We ran vdW-DF-cx on L12 PdAu3 [Pm-3m] and found that its lattice parameter along the a axis is 4.038 Å.
We ran G0W0@HSE06 on zircon-type O4SiZr (on the r2SCAN structure) and found that its calculated smallest direct band-gap energy E_g,dir is 8.07 eV.
As measured, Cu2RbS4V (Ama2) has a band gap of 1.45 eV (optical measurement). When Cu2RbS4V [No. 40] is calculated with B3LYP, the calculated smallest direct band-gap energy E_g,dir is 2.60 eV.
In the lab, CuI (F-43m) shows a static permittivity of 6.5. When γ-CuI is calculated with RPBE, the static relative permittivity is 9.
Experiment gives Li3N (P6/mmm) a volume of 11.36 Å³/atom (diffraction). When Li3N [No. 191] is calculated with GGA-PBE, the average volume per atom is 11 A^3/atom.
We ran rVV10 on RbOs2O6 [Fd-3m] and found that its enthalpy of formation is -1.4 eV per atom.
When WSe2 (P63/mmc) is measured, the volume is 20.15 Å³/atom (diffraction). When 2H-WSe2 [P63/mmc] is calculated with rVV10, the average volume per atom is 21 A^3/atom.
Measurements on AgBiP2S6 (P-1) find a band gap of 1.7 eV (powder, 295 K, diffuse reflectance). We ran DD-RSH-CAM with spin-orbit coupling on AgBiP2S6 [No. 2] (on the r2SCAN+rVV10 structure) and found that its calculated band gap is 1.9 eV.
When INa (Fm-3m) is measured, the volume is 33.90 Å³/atom (diffraction). When NaCl-type INa is calculated with rev-vdW-DF2, the average volume per atom is 33 A^3/atom.
When double perovskite AlCa2O6Ta is calculated with PBE+D3, the average volume per atom is 11 A^3/atom.
Experimentally, CsSnI3 (Pnma) has a = 10.35, b = 4.763, c = 17.684 Å (300 K, X-ray diffraction, on the paper's own axes). When CsSnI3 [Pnma] is calculated with AM05 (remark: it relaxed far from the starting structure), the lattice parameter along the a axis is 8.835 Å, the b-axis length is 12.375 Å and the c-axis length is 8.591 Å.
In experiments on CdCsSe3Tb (Cmcm), a = 4.261, b = 15.832, c = 11.11 Å (153 K, diffraction, on the paper's own axes). When CdCsSe3Tb [No. 63] is calculated with HSEsol, the lattice parameter along the a axis is 4.236 Å, the b-axis length is 15.891 Å and the c-axis length is 11.026 Å.